Compound  Space group  System  observed  Functional  Remark  Result
MgCaTe₂  P4/mmm  -  -  PBEsol+D3  -  lowest q = 0 optical phonon frequency ν_opt (minus sign if imaginary) 46.05 1/cm
TeSe₃O  P1  (010) biaxial strain, ε = -2%  -  r2SCAN  -  lowest q = 0 optical phonon frequency ν_opt (minus sign if imaginary) 36.24 1/cm
FeCo2Pb  Fm-3m  on the lattice of FeCo2Ge  -  PBEsol  without LO-TO splitting  maximum zone-center phonon frequency (no LO-TO splitting) 287 1/cm
Ca₂La₄Pb₂ON  I4/mmm  -  -  TPSS  doubtful: it includes the strain energy of another functional's geometry  formation energy from the elements -1.21 eV atom⁻¹
BaBi₂B₂O₇  R32  -  -  HSE06  -  calculated min. direct gap 3.922 eV
MgH₂CdO₂Cl₂  P3m1  -  -  G0W0+BSE  -  lowest direct exciton binding energy 0.803 eV; refractive index at 589 nm including excitonic effects 1.759
CuAuF₄  C2/m  -  -  r²SCAN+rVV10  doubtful: the cell and its end members may not have kept one structure  AuF₂–CuF₂ mixing energy (Cmce endmembers as reference) 0.302 meV atom⁻¹
InLa₂Zn₃Al₄  P4̄m2  -  -  HSE06  -  calculated band gap E_g 0.00 eV
RbLi2F3  I4/mmm  -  -  PBEsol  -  total (electronic + ionic) dielectric constant 8.6
Ir2CuAl  Fm-3m  -  -  RPA@r²SCAN  -  formation energy from the elements -0.37 eV atom⁻¹
IrCuAl₂  P6̄m2  lattice parameters set to NiCuAl₂ values  -  PBEsol  -  room-temperature resistivity 12.9 uOhm cm
L21 MnFe₂Ga  -  -  -  HSE06  not the ground state  total magnetic moment per atom 2.57 μ_B/atom
Ti₂Co  I4/mmm  at 4 GPa  -  OFR2  -  total magnetic moment per atom 0.13 μ_B/atom
In₇N₂P₄As  R3m  -  -  LDA  doubtful: it includes the strain energy of another functional's geometry  formation energy from the elements -0.06 eV atom⁻¹
HfFeIrIn  F4̄3m  -  -  PET-MAD-S 1.6 (machine-learned potential)  -  V/N 15.9 A^3/atom
BaCaCdS₃  Cmcm  -  -  r2SCAN  -  D_calc 4.099 g/cc; mean NN distance 2.685 Å; a-axis length 4.216 Å; b-axis length 13.94 Å; unit cell dimension c 10.64 Å; mean interatomic distance between cadmium and its 4 nearest neighbouring atoms 2.527 Å
SnGe₂C  R3m  at 2 GPa  -  HSE06  -  near-Fermi-level density of states (DOS, window half-width ≈ 0.2 eV) 0.019 states/eV per atom
Mg₃CdTeS₃  R3m  ε_[112̄0] = -1%, uniaxial  -  HSE06  -  calculated band gap E_g 2.53 eV
MgRhF₆  R3̄  -  -  r2SCAN  -  highest spin moment of any atom 0.636 Bohr magnetons
BaLi₂AgZn  I4mm  -  -  r2SCAN  -  formation energy from the elements -0.13 eV atom⁻¹
Al₂SiTe  I4̄2d  -  -  r2SCAN  -  Debye temperature from elastic constants 353.1 K
Al3B3As4Sb2  P3m1  +1.5% biaxial strain in the (0001) plane  -  r2SCAN  -  strain along the (0001) plane normal -0.541 %
Au₂Ga₂Se₃S  Cm  -  -  r²SCAN+D3(BJ)  -  V/N 25.2 A^3/atom
KNaLiAsS4  I-4  -  -  HSE06  -  calculated band gap E_g 3.28 eV
AuCN  P6mm  -  -  HSE06+D3  -  lowest q = 0 optical phonon frequency ν_opt (minus sign if imaginary) 232.8 1/cm
Zr₂CuSb₃  P4̄m2  -  volume 22.51 Å³/atom (diffraction)  r2SCAN  -  V/N 22.2 A^3/atom
MgScNi  Cmcm  -  -  r2SCAN  -  V/N 17.4 A^3/atom
BaAl₂Ge₂  I4/mmm  -  -  WC  -  near-Fermi-level density of states (DOS, window half-width ≈ 0.2 eV) 0.228 states/eV per atom
Sc₂FeCuCo₄C₂  I4/mmm  -  -  r2SCAN  doubtful: the cells may be in different spin or electronic states, so their differences needn't come from the stated change  formation energy from the elements -0.07 eV atom⁻¹
Mg₂LaCu₂  I4/mmm  -  -  HSE03  -  near-Fermi-level density of states (DOS, window half-width ≈ 0.2 eV) 0.640 states/eV per atom
ScTlGeF₆  P312  -  -  PET-MAD-S 1.6 (machine-learned potential)  -  formation energy from the elements -2.98 eV atom⁻¹
KLiMgS₂  I4̄m2  -  -  PBEsol  -  total (electronic + ionic) dielectric constant 11.1